Computed values

Formula  Space group  Functional  Volume [Å^3/atom]  experiment
K3BaCu7S6  C2/m  r²SCAN  21  volume = 21.34 Å³/atom (100 K, diffraction)